DFT results

Crystal; Space group; System; Theory; Remark; Result; experiment
barium lead zirconium oxide BaPbZr₂O₆; Amm2, No. 38; -; GLLB-SC; doubtful; mh* (harmonic average over directions) 1.874 m0; -
ordered MnP₀.₅As₀.₅; Pmn2₁, No. 31; -; GGA-PBE; doubtful: it includes the strain energy of another functional's geometry; formation enthalpy -0.44 eV atom⁻¹; -
cubic perovskite potassium tantalate; -; -0.8% biaxial strain in the (001) plane; GW (G0W0 from LDA); -; calculated bandgap 3.62 eV; KTaO3 (Pm-3m): band gap = 3.5 eV (n-type)
β-silicon nitride; -; +2% biaxial strain in the (0001) plane; GGA-PBEsol; -; average volume per atom 10.8 Å3/atom; unstrained Si3N4 (P63/m): volume = 10.39 Å³/atom (200 K, diffraction)